| Crystal | Space group | System | Theory | Remark | Result | measured |
|---|---|---|---|---|---|---|
| Hf2Se3Te | Pm | neutral Se-on-Te antisite, 24-atom cell | evGW0@r²SCAN | - | theoretical largest eigenvalue gap in the neighborhood of the Fermi level 0.806 eV; theoretical energy separation between the highest filled and lowest empty states 0.806 eV | - |
| (110) BrF$_{3}$PdRb$_{2}$ surface | #38 | 5.4 Å thick | r²SCAN+rVV10 | doubtful: the cells may differ in a second way, such as a distortion that only some of them made, so their differences needn't come from the stated change | electron affinity (EA) 3.39 eV | - |
| C$_{2}$OZr$_{4}$ | #12 | - | GGA-PBEsol | - | Debye temperature Θ$_{D}$ from the average sound velocity 547.8 K | - |
| CdAt2 | R-3m | sheet, 2 layers | HSE06+D3 | - | m$_{e}$* 0.17 m_0 | - |
| Na10Pd5S9O | Cm | close pair | HSE12 | doubtful: it includes the strain energy of another functional's geometry | E(pair) − E(isolated defects) -0.357 eV | - |
| (101) Mn$_{2}$TaTi$_{3}$ surface | #123 | 11.3 Å thick | r²SCAN+rVV10 | - | near-Fermi-level density of states (DOS, window half-width ≈ 0.2 eV) 0.791 states/eV per atom; spin polarisation near the Fermi level -7.21 %; highest spin moment of any atom 4.173 Bohr magnetons | - |
| ordered KTe$_{0.5}$S$_{1.5}$ | #14 | - | r²SCAN | - | unit-cell parameter a 6.399 angstrom; cell parameter along the b axis 9.143 angstrom; c 14.65 angstrom; β angle of the conventional unit cell 115.2 degrees | a = 6.36 Å (293 K, X-ray diffraction, on the paper's own axes) |
| Ga2AlSb3 | P63mc | (10-10) surface, 3.7 Å film | HSE | - | theoretical energy gap 1.93 eV | - |